| Formula | Space group | System | measured | Functional | Result |
|---|---|---|---|---|---|
| LaMg₄Ni₂ | P4₂/mnm, #136 | - | - | DFT (r2SCAN) | volume 20.0 Å³/atom |
| Fe3Al2Si4 | Cmcm | (023) surface, no spin | - | DFT (r2SCAN) | work function 4.48 eV |
| Na2Mg(CO3)2 | R-3 | - | volume = 10.52 Å³/atom (diffraction) | DFT (r2SCAN) | volume 10.4 Å³/atom |
| RhZn₇ | Fm-3m, #225 | (110)-oriented surface | - | DFT (r2SCAN) | work function 4.30 eV |
| antiperovskite Co₃InN | - | - | - | DFT (r2SCAN) | net moment 0.66 μB/atom |
| Fe2MnGa | I4/mmm | (110) surface | - | DFT (r2SCAN) | surface energy 1.79 J/m2 |
| Pb7Bi4Se13 | C2/m | - | - | r2SCAN+rVV10 | energy of formation -0.57 eV/atom |
| ScAuSi | P-6m2, #187 | (20-23)-oriented surface | - | DFT (r2SCAN) | surface energy 1.51 J/m2 |